First-principles data

HSE predicts that TaCu (#129) has a V/N of 15.2 Å3/atom.
As measured, unstrained Cu3Sn (Cmcm) has a volume of 14.29 Å³/atom (293 K, diffraction). PET-MAD-S 1.6 (machine-learned potential) predicts that Cu₃Sn (#194) (under biaxial strain of -1.5% in the (112̄0) plane) has a V/N of 13.9 Å3/atom.
PET-OMAD-S (machine-learned potential) gives In₃Al₂AsSb₄ (#160) a lowest ω_opt(Γ) (< 0 if imaginary) of 28.13 1/cm.
WC predicts that La₃Ga₂ (#139) (+3% (001) biaxial strain, out-of-plane dimension fixed) has a near-Fermi-level density of states (DOS, window half-width ≈ 0.2 eV) of 1.225 states/eV per atom, an energy relative to the unstrained structure of 17.89 meV/atom and an average in-plane normal stress (+ tensile, − compressive) of 2.883 GPa.
r2SCAN+D3(BJ) predicts that LiTaO3 (Pm-3m) (remark: without LO-TO splitting) has a highest phonon wavenumber at q = 0 (without LO–TO splitting) of 618 1/cm.
r²SCAN gives YGa₄ScN₆ (#156) a density ρ of 5.321 g/cc, an average distance from each atom to its closest neighbor of 1.989 angstrom, a unit-cell parameter a of 3.315 angstrom, a c lattice constant of 16.30 angstrom and a ⟨dNN⟩ (Sc site, 4-fold coordination) of 2.078 angstrom.
DFT-LDA gives Al₂B (#164) a near-Fermi-level density of states (DOS, window half-width ≈ 0.2 eV) of 0.266 states/eV per atom.
HSE12 gives InAl3N2As2 (P3m1) a lowest ω_opt(Γ) (< 0 if imaginary) of 52.96 1/cm.
MS-PBEl predicts that half-Heusler MgPtSn has a V/N of 20.8 Å3/atom.
GGA-PBEsol predicts that LiTaN₂ (#122) has a VRH shear modulus G of 43.53 GPa, a VRH Young's modulus of 110.3 GPa, a stiffness matrix element C11 of 109.2 GPa, a stiffness matrix element C12 of 42.57 GPa and a stiffness matrix element C13 of 71.37 GPa.
r²SCAN gives ScGaAlN₃ (#107) (pressurized to 7.5 GPa) a V/N of 9.5 Å3/atom.
PET-OMat-S (machine-learned potential) predicts that YCuPb₅ (#123) has a lowest ω_opt(Γ) (< 0 if imaginary) of 34.07 1/cm.
SCAN gives CuAu-ordered GaAlN₂ (remark: doubtful: it includes the strain energy of another functional's geometry) an E_f of -1.09 eV/atom.
HSE gives YAu₂Zn₃ (#191) a theoretical band gap of 0.00 eV.
GGA-PBEsol gives MgHf₂O₅ (#63) a Debye characteristic temperature from elastic data of 421.7 K.
DFT-LDA gives TiGeN2O (Cc) a V/N of 14.9 Å3/atom.
GGA-PBEsol gives AlB₂P₂As (#44) (pressurized to 7.5 GPa) a lowest ω_opt(Γ) (< 0 if imaginary) of 91.31 1/cm.
GGA-PBEsol gives MgCd₂WO₆ (#146) (+4.5% shear deformation between [0001] and [112̄0]) a lowest ω_opt(Γ) (< 0 if imaginary) of 41.48 1/cm, a mean electronic dielectric constant ε∞ of 5.523 and a directionally averaged long-wavelength refractive index of 2.350.
Experiment gives Sb2S3 (Pnma) a band gap of 1.7 eV (0 K). HSE06+D3(BJ) gives orthorhombic Sb₂S₃ a theoretical band gap of 1.83 eV.
HSE gives RaP₂O₆ (#162) a theoretical lowest direct band-gap energy E_dir of 6.322 eV.
As measured, ScVO4 (I41/amd) has an optical gap of 3.49 eV (77 K, lowest band of the luminescence excitation spectrum). LDA+U gives zircon-type ScVO₄ (#141) a theoretical band gap of 2.78 eV.
Measurements on unstrained ZnSe (zincblende, F-43m) find a band gap of 2.67 eV. evGW0@PBEsol gives zinc-blende ZnSe (#216) (under uniaxial strain of +3% in the [001] direction, other dimensions fixed) a theoretical band gap of 2.33 eV.
MACE-MPA-0 (machine-learned potential) gives TiTaIn₂ (#123) a VRH shear modulus G of 53.06 GPa, a VRH Young's modulus of 139.7 GPa, a stiffness matrix element C11 of 229.1 GPa, a stiffness matrix element C12 of 70.93 GPa, a stiffness matrix element C13 of 91.74 GPa and a stiffness matrix element C33 of 178.0 GPa.
SevenNet-0 (machine-learned potential) predicts that In₄NPAs₂ (#156) (under biaxial strain of +3% in the (101̄0) plane) has a V/N of 25.8 Å3/atom.